crystal & space group & system & theory & remark & result & experimental value \\
\hline
HfZrSnSe6 & P312 & - & r2SCAN+D3(BJ) & - & energy of formation -1.13 eV per atom & - \\
MgPb4Se2Te3 & R3m & - & PET-OMat-S (machine-learned potential) & - & volume 41.7 Å³ per atom & - \\
Li4AgNI2 & Immm & - & DFT-r2SCAN & - & lowest optical phonon at the zone centre (negative if imaginary) 55.65 cm⁻¹ & - \\
WMoAl2 & Pm & - & DFT-PBEsol & - & bulk modulus 196 GPa & - \\
In4PAs2Sb & P-4m2 & - & DFT-r2SCAN & - & lowest optical phonon at the zone centre (negative if imaginary) 40.22 cm⁻¹ & - \\
AgInGeO4 & I-4 & - & DFT-r2SCAN & - & volume 16.4 Å³ per atom & - \\
Ti2PtNiGe2 & R3m & under uniaxial strain of +1% in the [0001] direction & DFT-HSE06 & - & theoretical band gap 1.09 eV & - \\
Y2CoAl3 & Cm & - & DFT-r2SCAN & - & energy of formation -0.41 eV per atom & - \\
SrMgZn2F8 & Cmmm & - & DFT-PBEsol & - & elastic Debye temperature 384.8 K & - \\
Sn5Ge2Si3 & R3m & - & DFT-PBEsol & - & lattice constant a 4.240 Å; lattice constant c 53.17 Å; density 4.954 g/cm³; mean distance to the nearest neighbour 2.573 Å; shortest distance from Ge to its first shell of neighbours 2.554 Å; longest distance from Ge to its first shell of neighbours 2.659 Å & - \\
Nb2Rh & I4/mcm & - & DFT-r2SCAN & - & theoretical band gap 0.00 eV & - \\
CdGaAsS & R3m & - & DFT-r2SCAN & - & bulk modulus 66 GPa & - \\
Y4AsN3 & Pm-3m & - & DFT-r2SCAN & doubtful: the cell and its end members may not have kept one structure & energy of mixing from YN and YAs in the Fm-3m structure 421.9 meV/atom & - \\
Ta2Nb2AsN3 & Pmm2 & (001)-plane biaxial strain: -1.6% & MACE-MPA-0 (machine-learned potential) & doubtful: it relaxed to a cell whose proportions differ from the given one's by over 8% & lowest optical phonon at the zone centre (negative if imaginary) 58.64 cm⁻¹ & - \\
Ga4Sb3P & P-43m & - & rev-vdW-DF2 & - & energy of formation -0.15 eV per atom & - \\
LaTaAsO & P4/nmm & - & MACE-MPA-0 (machine-learned potential) & - & elastic constant C44 44.07 GPa; Poisson's ratio (Hill average) 0.348 & - \\
ScGaAl2N4 & P-42m & (001)-plane biaxial strain: +0.5% & DFT-PBEsol & - & volume 11.7 Å³ per atom & - \\
rutile tin(IV) oxide & - & - & DFT-HSE06 & - & theoretical band gap 2.79 eV & band gap = 3.5 eV (approximate) \\
CrPt & P4/mmm & - & r2SCAN-L & not the ground state & volume 13.7 Å³ per atom & - \\
CoCu5 & P4/mmm & under uniaxial strain of +0.75% in the [001] direction & DFT-PBEsol & without LO-TO splitting & top optical phonon 267 cm⁻¹ & - \\
W2Ti4C5Si & P3m1 & - & PET-OMat-S (machine-learned potential) & - & lowest optical phonon at the zone centre (negative if imaginary) 44.04 cm⁻¹ & - \\
monoclinic gallium sesquioxide & - & under uniaxial strain of -0.8% in the [100] direction & DFT-PBEsol & without LO-TO splitting & top optical phonon 733 cm⁻¹ & Ga2O3 (C2/m): highest zone-centre phonon = 767 cm⁻¹ (at room temperature, by Raman scattering, on a single crystal) \\
HgCu4 & I4/m & under uniaxial strain of +2% in the [110] direction & DFT-PBEsol & without LO-TO splitting & top optical phonon 201 cm⁻¹ & - \\
In3Al2P2Sb3 & R3m & keeping the In3Al2As2Sb3 lattice & DFT-r2SCAN & - & lowest optical phonon at the zone centre (negative if imaginary) 29.41 cm⁻¹ & - \\